DFT results

Crystal  Symmetry  Case  Method  Remark  Result  measured
Pb2MgCrO6  I4/m  -  DFT (LDA)  doubtful: it includes the strain energy of another functional's geometry  enthalpy of formation -2.01 eV per atom  -
Ag1 F6 Ga1 Sn1  P312  at 5 GPa  DFT (r2SCAN)  -  calculated bandgap 2.89 eV  -
NaCl-type zinc(II) sulfide  -  -  HISS  -  calculated E_g^dir 3.990 eV  ZnS (β, F-43m): band gap = 3.54 eV (300 K)
Co1 Ta2  I4/mcm  +2% biaxial strain in the (110) plane, other dimensions held  DFT (r2SCAN)  -  avg. NN distance r_NN 2.595 Å; minimum distance from Co to its nearest neighbors 2.533 Å; distance from Co to its farthest first-shell neighbor 2.641 Å  -
RhCu2Al3  P-3m1  -  hybrid DFT (HSE06)  -  calculated bandgap 0.00 eV  -
Au1 Ba1 O2  C2/m  -  SevenNet-0 (machine-learned potential)  -  atomic volume 24.5 A^3/atom  -
La1 Ni1 Zn1  P4/nmm  -  hybrid DFT (HSE06)  -  calculated bandgap 0.00 eV  -
Ca1 Cs1 Sb1  P4/nmm  on the lattice of CsSrSb  hybrid DFT (HSE06)  -  calculated bandgap 1.78 eV  -
hafnium zirconate  P-42_1m  -  mBEEF  -  calculated bandgap 4.36 eV  -
S4 Te2 Zr3  P3m1  -2% biaxial strain in the (0001) plane  LAK  -  D(E) averaged from about 0.2 eV below to about 0.2 eV above E_F 0.237 states/eV per atom  -
C4 Ta1 W1 Zr2  P2/m  -  DFT (r2SCAN)  -  atomic volume 11.7 A^3/atom  -
bixbyite gallia  -  at 1.5 GPa  PET-OMat-S (machine-learned potential)  -  atomic volume 10.3 A^3/atom  Ga2O3 (C2/m) at ambient pressure: volume = 10.44 Å³/atom (273 K, diffraction)